Simulation summary

Calculations on CdAc<sub>2</sub>O<sub>4</sub> in #139 with N12 (remark: without LO-TO splitting) yield a highest zone-center phonon of 655 cm⁻¹.
With MACE-MPA-0 (machine-learned potential), we obtain for In<sub>3</sub>B<sub>2</sub>P<sub>5</sub> in #166 (remark: doubtful: it relaxed to a cell whose proportions differ from the given one's by over 8%; without LO-TO splitting) a highest zone-center phonon of 698 cm⁻¹.
Calculations on SnGe<sub>3</sub>C<sub>6</sub> in #44 with PET-MAD-S 1.6 (machine-learned potential) (remark: without LO-TO splitting) yield a highest zone-center phonon of 1061 cm⁻¹.
With PET-OMat-S (machine-learned potential), we obtain for Y<sub>2</sub>Mn<sub>2</sub>Ga<sub>2</sub>C in #12 (remark: without LO-TO splitting) a highest zone-center phonon of 661 cm⁻¹.
With MACE-MPA-0 (machine-learned potential), we obtain for Y<sub>2</sub>HfTiZn<sub>12</sub> in #187 (remark: without LO-TO splitting) a highest zone-center phonon of 187 cm⁻¹.
Calculations on V<sub>5</sub>MoFe<sub>4</sub> in #123 with rVV10 (remark: without LO-TO splitting) yield a highest zone-center phonon of 322 cm⁻¹.
Calculations on InSbTe<sub>2</sub> in #123 with GAM (remark: without LO-TO splitting) yield a highest zone-center phonon of 93 cm⁻¹.
With HSE, we obtain for MoCu<sub>2</sub>Al in #123 (remark: without LO-TO splitting) a highest zone-center phonon of 302 cm⁻¹.
With GGA-PBEsol, we obtain for lanthanum scandium oxide in #156 (remark: without LO-TO splitting) a highest zone-center phonon of 576 cm⁻¹.
Experimentally, InN (F-43m) has a highest zone-centre phonon of 457 cm⁻¹ (film, Raman scattering). Calculations on rock-salt indium mononitride in #225 with GGA-PBEsol (remark: without LO-TO splitting) yield a highest zone-center phonon of 278 cm⁻¹.
Calculations on Sn2GeSi in R3m with PET-MAD-S 1.6 (machine-learned potential) (remark: without LO-TO splitting) yield a highest zone-center phonon of 362 cm⁻¹.
With GGA-PBEsol, we obtain for SrCa4Ag5 in P4/mmm (remark: without LO-TO splitting) a highest zone-center phonon of 187 cm⁻¹.
Calculations on MoCr4Mg in F-43m with GGA-PBEsol (remark: without LO-TO splitting) yield a highest zone-center phonon of 408 cm⁻¹.
Measurements on Ge (Fd-3m) find a highest zone-centre phonon of 301 cm⁻¹ (Raman spectroscopy). Calculations on germanium in #12 with Tersoff (force field) (remark: without LO-TO splitting) yield a highest zone-center phonon of 339 cm⁻¹.
With GGA-PBEsol, we obtain for SrAg<sub>2</sub>Te<sub>2</sub> in #164 (remark: without LO-TO splitting) a highest zone-center phonon of 131 cm⁻¹.
Calculations on CsHAs<sub>2</sub>MoO<sub>9</sub> in #14 with PET-OMat-S (machine-learned potential) (remark: without LO-TO splitting) yield a highest zone-center phonon of 2671 cm⁻¹.
With PET-OMat-S (machine-learned potential), we obtain for CsFe<sub>2</sub>Bi<sub>2</sub> in #139 (remark: without LO-TO splitting) a highest zone-center phonon of 191 cm⁻¹.
With AM05, we obtain for CdMg2ZnS4 in P3m1 (remark: without LO-TO splitting) a highest zone-center phonon of 380 cm⁻¹.
Calculations on ScNiC<sub>2</sub> in #38 with MACE-MPA-0 (machine-learned potential) (remark: without LO-TO splitting) yield a highest zone-center phonon of 1292 cm⁻¹.
Calculations on MnAuNiAl in #47 with r²SCAN (remark: not the ground state; doubtful: it relaxed to a cell whose proportions differ from the given one's by over 8%; without LO-TO splitting) yield a highest zone-center phonon of 311 cm⁻¹.
With HISS, we obtain for manganese germanium nitride in #194 (remark: without LO-TO splitting) a highest zone-center phonon of 840 cm⁻¹.
With SG4, we obtain for Cd<sub>3</sub>Hg<sub>3</sub>Se<sub>5</sub>Te in #156 (remark: without LO-TO splitting) a highest zone-center phonon of 188 cm⁻¹.
Calculations on TlGaCl6 in C2 with rev-vdW-DF2 (remark: without LO-TO splitting) yield a highest zone-center phonon of 272 cm⁻¹.
Calculations on Ba<sub>2</sub>Y<sub>2</sub>Ge<sub>2</sub>O in #139 with MACE-MPA-0+D3(BJ) (machine-learned potential) (remark: without LO-TO splitting) yield a highest zone-center phonon of 342 cm⁻¹.